Calculated properties

3R-S₂W [R3m]; PBE+D3(BJ); volume 17.4 Å³/atom [observed: volume 17.74 Å³/atom (diffraction)]
Fe₂OS₂Sr [Pmmn]; DFT (PBEsol); magnetic moment 1.27 μB/atom
B₂O₆ScY [R-3], +3% (0001) biaxial strain, out-of-plane dimension fixed; DFT (PBE); mean distance to the nearest neighbour 1.575 Å; shortest distance from Sc to its first shell of neighbours 2.187 Å; longest distance from Sc to its first shell of neighbours 2.187 Å
zabuyelite (CLi₂O₃), (001) plane strained biaxially by +0.8%; DFT (PBEsol); longest distance from O to its first shell of neighbours 1.302 Å; strain normal to the (001) plane -1.357 %